Computed values

At the PBE level, Sc3Cd (P63/mmc) shows a volume of 23 Å³/atom.
At the r2SCAN level, Ruddlesden–Popper TiLaKO4 shows a volume of 14 Å³/atom. In experiments on TiLaKO4 (P4/nmm), the volume is 14.20 Å³/atom (298 K, diffraction).
At the PBEsol level, PtSeTe (Cm) shows a volume of 22 Å³/atom.
According to PBE, rutile titania (P4_2/mnm) has a volume of 11 Å³/atom. Experimentally, it has a volume of 10.39 Å³/atom (300 K, diffraction).
At the PBE level, wolframite-type zinc tungstate shows a volume of 11 Å³/atom. In the lab, ZnWO4 (P2/c) shows a volume of 11.03 Å³/atom (diffraction).
According to r²SCAN+D3(BJ), Hf2LaKO6 (I-42m) has a volume of 14 Å³/atom.
According to PBEsol, InBNAs (R3m) has a volume of 15 Å³/atom.
At the PBE+D3(BJ) level, V2W2S5Te3 (Cm) shows a volume of 19 Å³/atom.
At the PET-OMat-S (machine-learned potential) level, Pt2GeSi (Pmma) shows a volume of 16 Å³/atom.
According to MACE-MPA-0 (machine-learned potential), ZnK4P2 (R-3m) has a volume of 34 Å³/atom. As measured, ZnK4P2 (R-3m) has a volume of 34.53 Å³/atom (diffraction).
According to PBEsol, ScZnInO4 (R3m) has a volume of 13 Å³/atom.
At the PBE+D3(BJ) level, TiBr2Cl2 (P2) shows a volume of 27 Å³/atom.
According to PBE, Ge2SbAuTe5 (P3m1) has a volume of 28 Å³/atom.
According to PET-OMat-S (machine-learned potential), SnSi2 (I4_1/amd) has a volume of 25 Å³/atom.
According to LDA, BAs (P63/mmc) has a volume of 18 Å³/atom. As measured, BAs (F-43m) has a volume of 13.63 Å³/atom (diffraction).
At the PET-MAD-S 1.6 (machine-learned potential) level, HfAlN2F (P-6m2) shows a volume of 11 Å³/atom.
According to PBEsol, PZT 50/50 (P4/mmm) has a volume of 13 Å³/atom.
According to r2SCAN, B2 WMo (Pm-3m) has a volume of 16 Å³/atom.
According to PET-OMAD-S (machine-learned potential), ScB2N3 (C2/m) has a volume of 9 Å³/atom.
At the SevenNet-l3i5 (machine-learned potential) level, ReW2 (Fmmm) shows a volume of 16 Å³/atom.
At the PBEsol level, AlGa4As5 (Cm) (remark: doubtful: it relaxed to a cell whose proportions differ from the given one's by over 8%) shows a volume of 23 Å³/atom.
At the PBE level, rock salt lead(II) telluride (Fm-3m) shows a volume of 35 Å³/atom. In the lab, PbTe (Fm-3m) shows a volume of 33.36 Å³/atom (120 K, diffraction).
According to PBE, NbHfN2 (C2/m) has a volume of 11 Å³/atom.
According to PET-OMat-S+D3(BJ) (machine-learned potential), 10H-PbI2 (P3m1) has a volume of 42 Å³/atom. As measured, PbI2 (R-3m) has a volume of 41.84 Å³/atom (diffraction).